{"compound": "Ca3SiO4Br2", "space_group": "P-1, no. 2", "method": "r²SCAN+rVV10", "calculated band gap [eV]": 5.2}
{"compound": "Be2GeS4", "space_group": "I-4", "method": "HSE06", "calculated band gap [eV]": 2.9}
{"compound": "Fe2GaAs2", "space_group": "Pm, no. 6", "method": "r²SCAN", "calculated band gap [eV]": 0.0}
{"compound": "Mn2GeO6", "space_group": "C2/m, no. 12", "method": "HSE06", "calculated band gap [eV]": 3.7}
{"compound": "TiSnO3", "space_group": "R3m", "method": "DD-r²SCANH with spin-orbit coupling", "calculated band gap [eV]": 2.8, "experimental value": "TiSnO3 (R-3): band gap = 1.82 eV (powder, diffuse reflectance)"}
{"compound": "Sc2Sn3TeO12", "space_group": "Cmmm, no. 65", "method": "r²SCAN", "calculated band gap [eV]": 2.5}
{"compound": "Li3GeSb3Te7", "space_group": "R3m, no. 160", "method": "HSE06", "calculated band gap [eV]": 1.1}
{"compound": "CdGaAlSiAs4", "space_group": "I-4", "method": "an optimally tuned hybrid with spin-orbit coupling", "calculated band gap [eV]": 1.8}
{"compound": "MoB2O6", "space_group": "C2, no. 5", "method": "HSE06", "calculated band gap [eV]": 5.8}
{"compound": "NaSiN", "space_group": "R3m, no. 160", "method": "HSE06+D3", "calculated band gap [eV]": 2.3}
{"compound": "Ni2Be11", "space_group": "I-43m, no. 217", "method": "r²SCAN", "calculated band gap [eV]": 0.0}
{"compound": "LiMg4ReC4", "space_group": "Pmmn, no. 59", "method": "r²SCANh", "calculated band gap [eV]": 1.6}
{"compound": "Ba2Pt5Au", "space_group": "P2/m, no. 10", "method": "r²SCAN", "calculated band gap [eV]": 0.0}
{"compound": "CsRbLuGaO4", "space_group": "Pca2_1, no. 29", "method": "r²SCANh", "calculated band gap [eV]": 4.8}
{"compound": "ThRu4As10P2", "space_group": "Imm2, no. 44", "method": "HSE06", "calculated band gap [eV]": 0.4}
{"compound": "Ca3InO2", "space_group": "P6_3/mmc, no. 194", "method": "r²SCAN", "calculated band gap [eV]": 0.0}